{"formula": "Mg5ZnSSe5", "sg": "#146", "xc": "r²SCAN", "cell volume per atom [Å³ per atom]": 25.0}
{"formula": "chlorogermane (GeH3Cl)", "sg": "#36", "case": "-2% biaxial strain in the (001) plane", "xc": "LDA", "cell volume per atom [Å³ per atom]": 13.3}
{"formula": "Cu4Zn5 intermetallic", "sg": "#139", "case": "+2% biaxial strain in the (001) plane", "xc": "PET-MAD-S 1.6 (machine-learned potential)", "remark": "doubtful: it relaxed to a cell whose proportions differ from the given one's by over 8%", "cell volume per atom [Å³ per atom]": 12.7}
{"formula": "C3H3N3S3", "sg": "#2", "case": "at 1 GPa", "xc": "rVV10", "cell volume per atom [Å³ per atom]": 12.7, "measured": "C3H3N3S3 (P-1) at ambient pressure: volume = 13.54 Å³/atom (173 K, diffraction)"}
{"formula": "GeH8", "sg": "I-4m2", "case": "at 1 GPa", "xc": "HSE06+D3", "remark": "doubtful: two programs disagree under rev-vdW-DF2", "cell volume per atom [Å³ per atom]": 10.3}
{"formula": "Zr3TaSe8", "sg": "P2/m", "xc": "rVV10", "cell volume per atom [Å³ per atom]": 25.7}
{"formula": "C12H12CrO6", "sg": "#146", "case": "at 0.5 GPa", "xc": "r2SCAN+rVV10", "cell volume per atom [Å³ per atom]": 9.2, "measured": "C12H12CrO6 (R3) at ambient pressure: volume = 10.30 Å³/atom (293 K, diffraction)"}
{"formula": "Mo2Re2S7Se", "sg": "#156", "case": "at 2 GPa", "xc": "rev-vdW-DF2", "cell volume per atom [Å³ per atom]": 17.3}
{"formula": "H3Se2", "sg": "#1", "case": "at 3 GPa", "xc": "LDA", "cell volume per atom [Å³ per atom]": 12.6}
{"formula": "GaAl4P4As", "sg": "#160", "xc": "PET-MAD-S 1.6 (machine-learned potential)", "cell volume per atom [Å³ per atom]": 20.9}
{"formula": "InTaO4", "sg": "Cmcm", "xc": "PET-OMat-S (machine-learned potential)", "cell volume per atom [Å³ per atom]": 15.5, "measured": "InTaO4 (P2/c): volume = 11.98 Å³/atom (diffraction)"}
{"formula": "HgIn4Sb4Te", "sg": "#160", "xc": "r²SCAN", "cell volume per atom [Å³ per atom]": 35.4}